According to HSE06 with spin-orbit coupling, Bi2Au3Na3 (space group R-3m, rhombohedral) has a computed electronic band gap of 0.00 eV.
According to r2SCAN meta-GGA, CoTa4C2 (space group Cmcm, orthorhombic) has a computed electronic band gap of 0.00 eV.
At the r2SCANh level, NaAlTe2 (space group I4/mcm) shows a computed electronic band gap of 2.28 eV.
At the HSE06 hybrid DFT level, Sr5Si2N6 (space group C2/c, monoclinic) shows a computed electronic band gap of 2.48 eV.
According to r2SCANh, SnTi15Sr4Ba12O48 (space group R3m, rhombohedral) has a computed electronic band gap of 3.65 eV.
At the HSEsol level, SnBeCu2Te4 (space group I-4, tetragonal) shows a computed electronic band gap of 0.86 eV.
At the r2SCAN meta-GGA level, SnZrTe4 (space group P2/m, monoclinic) shows a computed electronic band gap of 0.00 eV.
At the an optimally tuned hybrid with spin-orbit coupling level, Mg2Te3O8 (space group C2/c, monoclinic) shows a computed electronic band gap of 5.61 eV.
According to r2SCAN meta-GGA, NbAlSr2O6 (space group Fm-3m, cubic) has a computed electronic band gap of 3.50 eV.
At the r2SCAN+rVV10 level, Hf3Te4 (space group C2/m, monoclinic) shows a computed electronic band gap of 0.00 eV.
At the r2SCAN meta-GGA level, AgY4Se3 (space group R-3m, rhombohedral) shows a computed electronic band gap of 0.00 eV.
When ZrSe2 (P-3m1) is measured, the band gap is 1.18 eV. According to HSE06 hybrid DFT, ZrSe2 (space group R-3m) has a computed electronic band gap of 1.02 eV.